CsNbPt (space group P4/nmm) was studied in r²SCAN, where its formation energy per atom equals -0.04 eV atom⁻¹. Sn₇Sc₂ (space group #119) was studied in PBEsol, where its formation energy per atom equals -0.35 eV atom⁻¹. SnZr₄N₂S (space group #187) was studied in r²SCAN, where its formation energy per atom equals -1.52 eV atom⁻¹. Zn₆Hg₂Ca₆F₂₅ (space group #2) was studied in r²SCAN, where its formation energy per atom equals -3.17 eV atom⁻¹. Within r²SCAN, PdBeS₂ (space group #131) is found to have a formation energy per atom of -0.82 eV atom⁻¹. Within r²SCAN, LaNaS₂ (space group #227) is found to have a formation energy per atom of -2.13 eV atom⁻¹. Pb3Ti2O7 (space group Imm2) was studied in r2SCAN+rVV10, where its formation energy per atom equals -2.35 eV atom⁻¹. KIO₃ (space group #7) was studied in r2SCAN+rVV10, where its formation energy per atom equals -1.05 eV atom⁻¹. Experiment gives KIO3 (P1) a formation enthalpy of -508.4 kJ/mol (298 K). SnAsBr (space group P21/m) was studied in r2SCAN+rVV10, where its formation energy per atom equals -0.27 eV atom⁻¹. Within r²SCAN, Pt₇Pd (space group #225) is found to have a formation energy per atom of -0.01 eV atom⁻¹. ZnNdSbO (space group #129) was studied in r²SCAN, where its formation energy per atom equals -1.86 eV atom⁻¹. ZrLi₂S₃ (space group #15) was studied in r²SCAN, where its formation energy per atom equals -1.71 eV atom⁻¹. Within r2SCAN+rVV10, Au₄PdCs₆H₁₈ (space group #121) is found to have a formation energy per atom of -0.27 eV atom⁻¹. AlB2-type TiB₂ (space group #191) was studied in PBE, where its formation energy per atom equals -1.07 eV atom⁻¹. Experimentally, TiB2 (P6/mmm) has a formation enthalpy of -323.9 kJ/mol. Sn₄O₉P₂ (space group #82) was studied in r²SCAN, where its formation energy per atom equals -1.84 eV atom⁻¹. Within r²SCAN, α-SnPbF₄ (space group #129) is found to have a formation energy per atom of -2.49 eV atom⁻¹. MgSbAs (space group I212121) was studied in r2SCAN+rVV10, where its formation energy per atom equals -0.33 eV atom⁻¹. BSeBr (space group Pnma) was studied in r²SCAN, where its formation energy per atom equals -0.33 eV atom⁻¹. ZrS₃C₂N₂ (space group #12) was studied in r2SCAN+rVV10, where its formation energy per atom equals -0.38 eV atom⁻¹. Within r2SCAN+rVV10, YTe₂Se (space group #63) is found to have a formation energy per atom of -1.25 eV atom⁻¹. Mo3Si4 (space group I4/mmm) was studied in PBEsol, where its formation energy per atom equals -0.53 eV atom⁻¹. YTlLi₂O₄ (space group #119) was studied in r²SCAN, where its formation energy per atom equals -2.18 eV atom⁻¹. Ba2Mo3N7 (space group P-421m) was studied in r²SCAN, where its formation energy per atom equals -0.81 eV atom⁻¹. Within PBEsol, ordered K₀.₅Na₀.₅BO₂ (space group #155) is found to have a formation energy per atom of -2.29 eV atom⁻¹. Nb4ReOs3 (space group Im-3m) was studied in PBE0, where its formation energy per atom equals -0.31 eV atom⁻¹. Al₂BaTeI₆ (space group #2) was studied in r2SCAN+rVV10, where its formation energy per atom equals -1.11 eV atom⁻¹. Ge₂Te₃I₄ (space group #164) was studied in r2SCAN+D4, where its formation energy per atom equals -0.17 eV atom⁻¹. Within r²SCAN, VNaF₆ (space group #149) is found to have a formation energy per atom of -3.03 eV atom⁻¹. Ag₂Hf (space group #139) was studied in PBEsol, where its formation energy per atom equals -0.06 eV atom⁻¹. Within r2SCAN+rVV10, AgBiSn3Te5 (space group R3m) is found to have a formation energy per atom of -0.24 eV atom⁻¹. Within r2SCAN+rVV10, Ag₃TeI (space group #25) is found to have a formation energy per atom of -0.05 eV atom⁻¹. Within r²SCAN, CaAuCd2 (space group Cmcm) is found to have a formation energy per atom of -0.53 eV atom⁻¹.